Computed values

crystal & space group & system & method & remark & result & observed \\
\hline
CaSrSb & I4/mmm, no. 139 & - & vdW-DF-cx & doubtful: the gap is so narrow that the bands may be crossed or inverted & calculated band-gap energy 0.1 eV & - \\
Sn2AuPdLa & P4/nmm, no. 129 & -0.75% uniaxial strain parallel to [110] & vdW-DF-C09 & - & average volume per atom 23 Å3/atom & - \\
Sc5MnPd4 & P4/mmm & - & DFT (PBEsol) & - & average volume per atom 17 Å3/atom & - \\
Pd3Fe8Mn & Pmmm, no. 47 & - & MS1 & - & average volume per atom 13 Å3/atom & - \\
Al4Cu3La2Mg & P-4m2, no. 115 & (100) biaxial strain, ε∥ = -3.6%, ε⊥ = 0 & PET-OMat-S (machine-learned potential) & - & E(ε) − E(0) 28.71 meV per atom; mean in-plane normal stress in the tension-positive convention -6.960 GPa & - \\
BiScPb2O6 & R-3, no. 148 & +1.5% uniaxial strain parallel to [0001] & mBJ & - & electron band mass 0.56 m0 & - \\
CuCaO2 & P21/m, no. 11 & under 4 GPa pressure & SevenNet-0 (machine-learned potential) & - & average volume per atom 12 Å3/atom & - \\
Co6NiGe & P-6m2, no. 187 & ε_biax = -0.75% in the (0001) plane & DFT (PBEsol) & - & perpendicular strain ε⊥ along the (0001) normal 0.507 % & - \\
Cd8S5Se2Te & P3m1, no. 156 & - & sX-LDA & - & calculated band-gap energy 0.2 eV & - \\
LiAgBaSe2 & Cmme, no. 67 & - & hybrid DFT (HSE06) & - & compression modulus 41 GPa & - \\
PdNi3PtZr & Cm, no. 8 & Cm-ordered, unlike-pair fraction 42% & DFT-LDA & doubtful: it includes the strain energy of another functional's geometry & E_f -0.5 eV per atom & - \\
Sn4VS6Se4 & P3m1, no. 156 & - & LDA (VWN) & - & net spin moment 0.1 Bohr magnetons per atom & - \\
HfS2I2 & P-1 & - & PET-MAD-S 1.6+D3(BJ) (machine-learned potential) & - & E_f -1.3 eV per atom & - \\
Ge3S2Te4 & P3m1, no. 156 & under 2 GPa pressure & r²SCAN+rVV10 & - & average volume per atom 24 Å3/atom & - \\
Ga2Cu2S3Te & C2, no. 5 & - & MACE-MPA-0 (machine-learned potential) & - & min. optical phonon freq. at Γ (imag. as negative) 68.25 1/cm & - \\
gallium tantalate (GaTaO4) & P21212, no. 18 & - & AM05 & doubtful: it includes the strain energy of another functional's geometry & energy per atom referenced to the P2/c atomic arrangement 44.83 meV per atom & - \\
chalcopyrite silver aluminium selenide & - & ε_biax = +1% in the (001) plane & hybrid DFT (HSE06) & - & average volume per atom 25 Å3/atom & unstrained AgAlSe2 (I-42d): volume 23.83 Å³/atom (diffraction) \\
CsCl-type strontia & - & under 5 GPa pressure & TASK & - & calculated smallest valence-to-conduction band gap at the same k-point 4.315 eV & SrO (NaCl structure, Fm-3m) at ambient pressure: smallest direct gap 5.79 eV (2 K, at X) \\
C3NH5Br & - & ultrathin sheet & DFT (r2SCAN) & doubtful: two programs disagree under PBEsol & electron band mass 8.50 m0 & - \\
Cu4Al & P213 & +2% biaxial strain in the (110) plane & PET-OMAD-S (machine-learned potential) & - & average volume per atom 12 Å3/atom & - \\
TaMo2W3Al2 & C2 & -1% biaxial strain in the (001) plane & r²SCAN+rVV10 & - & N(E) within ~0.2 eV of EF 0.290 states/eV per atom & - \\
AgCd & Pm-3m & +2.25% biaxial strain in the (001) plane, other dimensions held & DFT (r2SCAN) & - & N(E) within ~0.2 eV of EF 0.257 states/eV per atom; ⟨vF⟩ 15.50 10⁵ m/s; E(ε) − E(0) 9.593 meV per atom; mean in-plane normal stress in the tension-positive convention 3.622 GPa & - \\
Cs2SeCl2Br4 & I4/mmm, no. 139 & - & r²SCAN+D4 & - & calculated band-gap energy 2.1 eV & - \\
B2 AlPd & - & ε_biax = -0.8% in the (001) plane & hybrid DFT (HSE06) & doubtful: the k-mesh, or the interpolation on it, may be too coarse & average volume per atom 14 Å3/atom & - \\
PtNiMo5Ti & Pmm2, no. 25 & - & DFT (r2SCAN) & - & N(E) within ~0.2 eV of EF 1.078 states/eV per atom & - \\
Ti3WHfC5 & R3m, no. 160 & - & PET-MAD-S 1.6 (machine-learned potential) & - & min. optical phonon freq. at Γ (imag. as negative) 63.84 1/cm & - \\
Y4Sb3Bi & Cmmm & - & DFT-LDA & - & N(E) within ~0.4 eV of EF 0.153 states/eV per atom & - \\
NiY2Ge3 & P6/mmm, no. 191 & - & PET-OMat-S (machine-learned potential) & - & elastic stiffness constant C44 59.10 GPa; Poisson's ratio (Voigt–Reuss–Hill average) 0.228; longitudinal wave velocity of the polycrystalline aggregate 5.167 km s⁻¹; transverse sound velocity vt of the polycrystalline aggregate 3.066 km s⁻¹; elastic Debye temperature θD 373.6 K & - \\
Ni2Ag3 & Immm & on the lattice of Ni2Cu3 & DFT (r2SCAN) & - & compression modulus 495 GPa & - \\
SnPb3S4 & C2/c, no. 15 & - & N12 & - & average volume per atom 26 Å3/atom & - \\
InAgMg5 & P4/mmm, no. 123 & - & vdW-DF-C09 & - & min. optical phonon freq. at Γ (imag. as negative) 88.51 1/cm & - \\
SnPb3Se3Te & Amm2, no. 38 & ε_biax = -3% in the (001) plane & DFT (r2SCAN) & - & E(ε) − E(0) 17.55 meV per atom; mean in-plane normal stress in the tension-positive convention -3.196 GPa & - \\